Calculated properties

We ran DFT-PBEsol on Co₂NiAl₅ (space group R3̄m) (at 1.5 GPa) and found that its magnetic moment is 0.38 μB/atom.
When MnGaAl₃ (space group Imma) ((110)-layered antiferromagnetic order) is calculated with SOGGA, the magnetic moment is 0.00 μB/atom.
We ran DFT-HSE06 on Ca₃Fe₂CuO₈ (space group Pmmm) and found that its magnetic moment is 0.61 μB/atom.
We ran rev-vdW-DF2 on NbVI₆ (space group P3̄1m) (ε = +1.5% along [112̄0], all other strain components zero) and found that its magnetic moment is 0.28 μB/atom.
When BaLaNiPO₆ (space group Cm) is calculated with DFT-PBEsol, the magnetic moment is 0.20 μB/atom.
We ran DFT-HSE06 on NiGeS3 (space group P-31m) and found that its magnetic moment is 0.20 μB/atom.
We ran HLE17 on VO₂ (space group I4₁/a) (in the NbO₂ lattice) and found that its magnetic moment is 0.33 μB/atom.
When MnCo₂Tl₃ (space group P4/mmm) is calculated with HISS, the magnetic moment is 1.46 μB/atom.
When TiOsFeAl (space group F4̄3m) ((001)-plane biaxial strain: +1.2%) is calculated with WC, the magnetic moment is 0.22 μB/atom.
We ran mBEEF on Li₃UO₄ (space group P2/c) and found that its magnetic moment is 0.12 μB/atom.
When C₈H₂₈F₆N₂O₄V₂ (space group P1̄) is calculated with optB88-vdW, the magnetic moment is 0.04 μB/atom.
We ran r²SCAN+D3(BJ) on VSnSe3Te (space group Cm) and found that its magnetic moment is 0.24 μB/atom.
When Li₄MnVAs₃O₁₂ (space group P1) is calculated with PBEsol+U, the magnetic moment is 0.33 μB/atom.
When RuNi₆Pd₂ (space group Immm) is calculated with GAM (remark: doubtful), the magnetic moment is 0.76 μB/atom.
When TiAl3-type VPt₃ ((001)-layered antiferromagnetic order) is calculated with DFT-r2SCAN, the magnetic moment is 0.00 μB/atom. In experiments on VPt3 (I4/mmm), the saturation moment per atom is 0.025 μB (4.2 K, high-field magnetization to 150 kOe).
We ran DFT-HSE06 on LaFe₂Ga (space group P6₃/mmc) (FM spin arrangement) and found that its magnetic moment is 1.09 μB/atom.
We ran DFT-PBEsol on Nb₂Co₇ (space group C2/m) (at 15 GPa) (remark: doubtful) and found that its magnetic moment is 0.42 μB/atom.
We ran DFT-PBEsol on Fe₂RhCo₂NiGa₂ (space group P4̄m2) and found that its magnetic moment is 1.14 μB/atom.
When Fe3Ni (space group Immm) is calculated with DFT (LDA), the magnetic moment is 2.05 μB/atom.
We ran DFT-PBEsol on AmP (space group R3̄m) (remark: not the ground state) and found that its magnetic moment is 0.00 μB/atom.
When Mn₆NiBi₂ (space group P6̄2m) ((101̄0)-plane biaxial strain: -3%) is calculated with DFT-HSE06, the magnetic moment is 0.04 μB/atom.
We ran DFT-PBEsol on CoCu (space group P3̄m1) (at 5 GPa) and found that its magnetic moment is 0.78 μB/atom.
We ran DFT-HSE06 on MnIrPt₆ (space group I4/mmm) and found that its magnetic moment is 0.00 μB/atom.
When MoMnCo6 (space group P-6m2) is calculated with DFT-PBEsol (remark: doubtful), the magnetic moment is 0.10 μB/atom.
When Co₄Ni₃ (space group Cm) is calculated with DFT-PBEsol, the magnetic moment is 1.20 μB/atom.
When Fe₅Pb (space group Cmmm) is calculated with WC, the magnetic moment is 2.07 μB/atom.
We ran DFT-r2SCAN on Pt₅Ni₂ (space group I4/mmm) (uniaxial strain ∥ [110]: +1.5%) and found that its magnetic moment is 0.46 μB/atom.
We ran DFT-r2SCAN on Co₂Pt₂Ni₇ (space group C2/m) and found that its magnetic moment is 0.87 μB/atom.
When L12 VPd₃ (ε = +4.5% along [001], all other strain components zero) is calculated with DFT-r2SCAN (remark: doubtful: the cells may be in different spin or electronic states, so their differences needn't come from the stated change), the magnetic moment is 0.37 μB/atom.
We ran DFT-r2SCAN on Co₇CuN₂ (space group P4/mmm) and found that its magnetic moment is 1.16 μB/atom.
We ran DD-r²SCANH on CsYMnCl₆ (space group P3̄1c) and found that its magnetic moment is 0.56 μB/atom.
When Mn₂Pt₅Co (space group P3m1) is calculated with MS0, the magnetic moment is 1.33 μB/atom.